DFT results

## Ca4O5Zn (No. 79)
DFT-LDA results
theoretical smallest direct gap: 3.176 eV

## Mo3S7SnTe (No. 156)
r²SCAN+D3(BJ) results
lattice constant a: 3.317 Å
lattice constant c: 24.97 Å
density: 5.295 g/cm³
mean distance to the nearest neighbour: 2.477 Å
shortest distance from Te to its first shell of neighbours: 2.704 Å
longest distance from Te to its first shell of neighbours: 2.704 Å

## LiSnY2 (No. 123)
DFT (PBEsol) results
elastic Debye temperature: 289.0 K

## CdCN2 (R-3m), +1% biaxial strain in the (0001) plane, other dimensions held
DFT (PBEsol) results
lowest optical phonon at the zone centre (negative if imaginary): 178.0 cm⁻¹
mean electronic relative permittivity: 4.603
long-wavelength refractive index (mean over directions): 2.145
birefringence (extraordinary less ordinary index): 0.732

## Al2GaN3 (No. 44), pressurized to 5 GPa
HSE06+BSE results
refractive index at 589 nm with excitons: 2.273
experimental value: Al2GaN3 (alloy, P63mc): refractive index = 2.211 (film, along c, prism coupling at 632.8 nm)

## Ni6SiAs (P4/mmm)
DFT (PBEsol) results
remark: without LO-TO splitting
highest zone-center phonon: 329 cm-1

## CGe2Si2Sn3 (No. 38)
PBEsol+SOC results
remark: doubtful: it includes the strain energy of another functional's geometry
energy of mixing from Ge2Si5C and Ge2Sn5C in the Amm2 structure: 140.9 meV/atom

## AlHgSeTe3Tl (No. 1)
r²SCAN+D3(BJ)-ATM results
hole mass (harmonic mean over directions): 0.244 m_e

## NbS2Se2Sn (No. 164), biaxially strained by +2.4% in the (0001) plane
DFT-LDA results
volume: 22 Å³/atom

## stannite Cu2MnSe4Sn (No. 121), biaxially strained by -1% in the (001) plane
optB88-vdW results
magnetic moment: 0.6 μB/atom

## AlHf4Ni (No. 97)
AM05 results
volume: 18 Å³/atom

## Cr4NbZr (No. 216)
MS-B86bl results
theoretical band gap: 0.0 eV

## ordered MgHf0.5Ti0.5O3 (No. 146), +1.5% [0001] uniaxial strain
r2SCAN meta-GGA results
lowest optical phonon at the zone centre (negative if imaginary): 189.6 cm⁻¹
mean electronic relative permittivity: 4.320
long-wavelength refractive index (mean over directions): 2.078
birefringence (extraordinary less ordinary index): -0.039

## Cu5Ga (Cmmm), +2% biaxial strain in the (001) plane
HSE06 hybrid DFT results
remark: doubtful
energy relative to the unstrained cell: 1.453 meV/atom

## GeSi3Sn2 (No. 156), biaxially strained by -1.5% in the (0001) plane
DFT-LDA results
theoretical band gap: 0.0 eV

## CuGePSe (No. 160), in the CuGePS lattice
r²SCAN+SOC results
theoretical band gap: 0.0 eV